formula; symmetry; case; theory; remark; result; observed
TiAl2PbO6; Imm2, orthorhombic; fixed PbAl2HfO6 cell; DFT-PBE; -; theoretical Eg^dir 1.690 eV; -
Cr3Si-type AlNb3; -; (110) plane strained biaxially by -0.5%; DFT-r2SCAN; doubtful; strain energy Es -1.822 meV atom⁻¹; -
NbLuO4; P-4m2, tetragonal; -; HSE06@PBE; -; theoretical bandgap energy 3.93 eV; -
K3SbS4; R3c, rhombohedral; -; PET-OMAD-S+D3(BJ) (machine-learned potential); -; K0 22 GPa; -
MnB2; P6/mmm, hexagonal; -; vdW-DF-cx; not the ground state; volume 7.5 Å³/atom; volume = 7.93 Å³/atom (diffraction)
AlInAsP; P3m1, trigonal; -; DFT (LDA); without LO-TO splitting; highest phonon wavenumber at q = 0 (without LO–TO splitting) 414 cm-1; -
Ni3CoGe2Si2; Pm, monoclinic; (001) plane strained biaxially by +1.5%; AM05; -; "D(E) averaged from about 0.2 eV below to about 0.2 eV above EF 0.301 states/eV per atom; strain energy Es 5.067 meV atom⁻¹; ⟨σ∥⟩ (tension positive) 4.225 GPa"; -
ZrP2S6; Fdd2; +2.4% biaxial strain in the (100) plane, other dimensions held; DFT-PBE; -; theoretical Eg^dir 2.023 eV; -
Mo2WS6; P3m1, trigonal; -; GFN1-xTB (tight binding); doubtful: it relaxed to a cell whose proportions differ from the given one's by over 8%; volume 17.3 Å³/atom; -
TaRuCoAl; P4mm; -; DFT-PBEsol; -; lowest zone-centre optic mode frequency (negative when imaginary) 142.8 cm-1; -
InS; -; sheet, +0.75% uniaxial strain in its plane, at right angles to a shortest lattice vector; MACE-MPA-0 (machine-learned potential); -; "strain energy Es 0.349 meV atom⁻¹; in-plane uniaxial stress (+ tensile, − compressive) 0.441 N/m"; -
Pb5C4Ge; P3m1, trigonal; -; DFT-PBEsol; -; D(E) averaged from about 0.2 eV below to about 0.2 eV above EF 0.228 states/eV per atom; -
Rb3Ca2Cl7; I4/mmm; -; DFT-PBEsol; -; volume 31.5 Å³/atom; -
SnNbGe2; P-4m2; -; MACE-MPA-0 (machine-learned potential); without LO-TO splitting; highest phonon wavenumber at q = 0 (without LO–TO splitting) 203 cm-1; -
chalcopyrite MgSiN2; I-42d; -; DFT (LDA); -; electron effective mass 0.42 mₑ; -
NbAlO4; P2_1/c, monoclinic; under 9 GPa; HSE06@PBE; -; theoretical Eg^dir 4.308 eV; -
TiYGe; P4/nmm, tetragonal; -; DFT-PBE; -; heat of formation -0.70 eV per atom; -
Ag2BaS2; P-3m1, trigonal; -; r2SCAN+D3(BJ); -; heat of formation -1.08 eV per atom; -
H2InTiO4; Pm; -; MACE-MPA-0 (machine-learned potential); -; volume 9.7 Å³/atom; -
SnSi3Ge4; Cm; -; DFT-r2SCAN; -; volume 23.0 Å³/atom; -
bcc Fe; Im-3m; -; DFT-PBE; -; "D(E) averaged from about 0.2 eV below to about 0.2 eV above EF 0.936 states/eV per atom; average Fermi velocity 4.211 10⁵ m/s; spin polarisation in the vicinity of the Fermi level 44.73 %; largest local spin magnetic moment μ_spin 2.113 Bohr magnetons"; ordered moment = 2.2 μB (for Fe, polarized neutron diffraction)
Ti2SSe3; -; sheet, on the lattice of Sn2SSe3; r2SCAN+rVV10; -; hole effective mass (harmonic mean over directions) 0.268 mₑ; -
SiS2-type BeI2; -; -; r2SCAN+D3(BJ); -; lowest zone-centre optic mode frequency (negative when imaginary) 42.36 cm-1; -
Zn2AuSbO4; P2/m, monoclinic; -; RPBE; -; volume 15.1 Å³/atom; -
rocksalt TiN; Fm-3m, cubic; uniaxial strain ∥ [001]: +1%, transverse dimensions constant; PET-OMat-S (machine-learned potential); -; lowest zone-centre optic mode frequency (negative when imaginary) 459.5 cm-1; -
Sn2CuPt; P-3m1, trigonal; -; PET-OMat-S (machine-learned potential); -; volume 20.1 Å³/atom; -
InZr2C MAX phase; P6_3/mmc, hexagonal; (0001)-plane biaxial strain: +2%, cell clamped out of plane; DFT-r2SCAN; -; "⟨dNN⟩ 2.551 angstrom; shortest In–neighbor distance in the first coordination shell 3.217 angstrom; maximum distance from In to its first-shell neighbors 3.429 angstrom"; -
As2S3; -; ultrathin sheet, +2% in-plane uniaxial strain perpendicular to the shortest lattice vector, other dimensions fixed; HSE06@PBE; -; CBM depth below vacuum 3.04 eV; -
MnCrS4; Cmmm, orthorhombic; -; PET-OMat-S (machine-learned potential); not the ground state; heat of formation -0.41 eV per atom; -
AlInS3; P6_3/mmc, hexagonal; -; DFT-PBEsol; -; "hole effective mass (harmonic mean over directions) 0.778 mₑ; arithmetic mean of the Voigt and Reuss shear moduli 32.45 GPa; Young's modulus E in the Hill approximation 86.38 GPa; elastic constant C11 121.3 GPa; elastic constant C12 84.13 GPa"; -
wurtzite AlN; P6_3mc, hexagonal; -; SevenNet-0 (machine-learned potential); -; volume 10.6 Å³/atom; volume = 10.43 Å³/atom (diffraction)
ZrS2; -; ultrathin sheet, fixed TaS2 cell; DFT-PBE; -; theoretical bandgap energy 0.00 eV; -